Simulation summary

[DFT-r2SCAN] trigonal In3NAs2 in #156, under biaxial strain of +2% in the (10-10) plane: mean density of states in a window of roughly ±0.2 eV centred on E_F = 0.112 states/eV per atom, energy difference ΔE with respect to the unstrained lattice = 6.539 meV/atom, average in-plane stress (tensile positive) = 2.223 GPa
[M06-SX] hexagonal AgCu in #194: mean density of states in a window of roughly ±0.2 eV centred on E_F = 0.198 states/eV per atom, average electron speed at the Fermi level = 11.16 10⁵ m/s
[DFT-HSE06] VW3 in P4/mmm: mean density of states in a window of roughly ±0.2 eV centred on E_F = 0.293 states/eV per atom, average electron speed at the Fermi level = 8.009 10⁵ m/s, shear modulus (VRH average) = 129.2 GPa, Hill-averaged Young's modulus = 339.1 GPa, elastic constant C11 = 466.4 GPa, elastic constant C12 = 247.9 GPa
[r2SCAN-L] Nb2Al3 in P4/m: mean density of states in a window of roughly ±0.2 eV centred on E_F = 0.485 states/eV per atom
[DFT-HSE06] trigonal TiHfAu in #164: mean density of states in a window of roughly ±0.2 eV centred on E_F = 0.667 states/eV per atom
[DFT-r2SCAN] ScCo2ZnGe2 in P-3m1: mean density of states in a window of roughly ±0.2 eV centred on E_F = 0.558 states/eV per atom, orientationally averaged unscreened plasma frequency = 4.176 eV, Drude plasma frequency for light polarized in the basal plane = 4.582 eV, bare c-axis plasma frequency ω_p,c = 3.216 eV, direction-averaged ρλ = 12.68 10⁻¹⁶ Ω m², resistivity–mean free path product in the basal plane = 10.84 10⁻¹⁶ Ω m²
[DFT (LDA)] orthorhombic ZnGa3Si4 in #44, in the ZnGa3Al4 lattice: mean density of states in a window of roughly ±0.2 eV centred on E_F = 0.389 states/eV per atom
[DFT-HSE06] MnGe in P6/mmm, on the lattice of MnSn: mean density of states in a window of roughly ±0.2 eV centred on E_F = 0.341 states/eV per atom, spin polarization ratio near the Fermi energy = 4.09 %, max. atomic spin moment m_s = 4.425 μB [lab value: unstrained MnGe (B20, P213): ordered moment = 1.81 μB (for Mn, neutron powder diffraction)]
[TASK] hexagonal ScAu4Sn in #191: mean density of states in a window of roughly ±0.2 eV centred on E_F = 0.345 states/eV per atom
[vdW-DF3-opt2] trigonal PtPbBiO6 in #149, under biaxial strain of -1.2% in the (0001) plane: mean density of states in a window of roughly ±0.2 eV centred on E_F = 0.342 states/eV per atom, energy difference ΔE with respect to the unstrained lattice = 2.652 meV/atom, average in-plane stress (tensile positive) = -2.404 GPa
[DFT (LDA)] hexagonal scandium monotelluride in #194, external pressure of 1.5 GPa: mean density of states in a window of roughly ±0.2 eV centred on E_F = 0.507 states/eV per atom
[DFT-r2SCAN] hexagonal Cu6GaGe in #187: mean density of states in a window of roughly ±0.2 eV centred on E_F = 0.304 states/eV per atom